Computed values

ScSbSe₂ (P1̄)
functional: r²SCAN+rVV10
magnetic moment per atom: 0.00 μB/atom

PAt₃O₄ (P4/n)
functional: r²SCAN+rVV10
volumetric mass density: 6.34 g/cm^3
formation energy with respect to competing phases: -65 meV atom⁻¹
N(EF): 0.11 per eV per atom

EuHfF₇(110) surface (P2₁)
functional: r²SCAN
remark: may be polar
surface energy per unit area: 0.50 J/m²

BaAgP (P6₃/mmc)
functional: HSEsol
formation enthalpy: -0.86 eV/atom

Mn₂Fe₂O₇ (Fd3̄m)
functional: r²SCAN
modulus of rigidity (G): 120 GPa
elastic modulus (E): 307 GPa

Mg2BeF6 (Pnma)
functional: r²SCAN+U
volume: 10.5 Å³ per atom

MgCoSe₃ (C2/m)
functional: r²SCAN+rVV10
magnetic moment per atom: 0.00 μB/atom

Mo₄B (Pmmn)
functional: r²SCAN
volumetric mass density: 9.70 g/cm^3
formation energy with respect to competing phases: 7 meV atom⁻¹
cohesion energy: 5.95 eV/atom
N(EF): 0.48 per eV per atom

BiAuO(SO4) (P-421m)
functional: r²SCAN+rVV10
volume: 14.7 Å³ per atom

PtOF₂ (Cc)
functional: r²SCAN+rVV10
volume: 11.5 Å³ per atom

WMn₂B₂C(101) surface (Cmmm)
functional: r²SCAN
vacuum work function: 4.56 eV

BaC2 (P42/mnm)
functional: HSE06
calculated E_gap: 2.88 eV

Bi2FeO5 (P-1)
functional: r²SCAN+U+rVV10
maximum local moment m_max: 3.93 μB
saturation magnetisation μ_0M_s: 0.00 T
energy change from FM to the most stable non-FM ordering: -108 meV per magnetic atom

CoSbO2(PO4) (P-1)
functional: r²SCAN+U+rVV10
maximum local moment m_max: 2.56 μB
energy change from FM to the most stable non-FM ordering: -2 meV per magnetic atom

NiPd₂Zn (P4/mmm), u: 5.0, double counting: fixed, bands: r2scan, kelvin: 600
functional: r²SCAN+DMFT at 600 K with U = 5 eV and a fixed double counting, paramagnetic
paramagnetic DMFT band gap: 0.0 eV
maximum single-axis long-lived local moment of the paramagnetic phase from DMFT: 0.35 μB
max. local √⟨m_z²⟩ (DMFT): 1.00 μB

Hf2NbO6 (P21/c)
functional: HSE06
calculated E_gap: 1.54 eV

Sr₄CaSi₂ (C2/m)
functional: r²SCAN
volume: 35.5 Å³ per atom

MnTi₂O₄ (P4₁)
functional: r²SCAN+U
maximum local moment m_max: 4.02 μB
saturation magnetisation μ_0M_s: 0.43 T
energy change from FM to the most stable non-FM ordering: -23 meV per magnetic atom

Ba₂SbI(0001) surface (R3̄m)
functional: r²SCAN
surface energy per unit area: 0.27 J/m²

La2C2O7 (P1)
functional: the learned potential PET-MAD, at its own relaxed structure and not DFT's
V0 (MLIP-relaxed structure): 13.42 Å³ per atom
formation energy from a machine learning potential at its own optimized geometries: -2.612 eV/atom
ML-potential decomposition energy (negative if stable, all structures relaxed with the same potential): 63 meV atom⁻¹

Fe₅SiB₂ (I4/mcm)
functional: PBEsol
maximum local moment m_max: 1.82 μB
saturation magnetisation μ_0M_s: 1.21 T
absolute DOS spin polarization at EF: 35 %
energy change from FM to the most stable non-FM ordering: 29 meV per magnetic atom
expt.: saturation moment per atom = 1.133 μB (tetragonal Cr5B3 type, ceramic, 5 K, SQUID magnetometry)

CaThNb₂O₈ (C2)
functional: r²SCAN
modulus of rigidity (G): 53 GPa
elastic modulus (E): 139 GPa

niobium monoselenide (P2₁/m)
functional: r²SCAN+rVV10
volume: 20.1 Å³ per atom

P4S10 (Cc)
functional: r²SCAN+D4
volumetric mass density: 1.79 g/cm^3
formation energy with respect to competing phases: 25 meV atom⁻¹
expt.: P4S10 (P-1): density = 2.03 g/cm³ (given as relative density)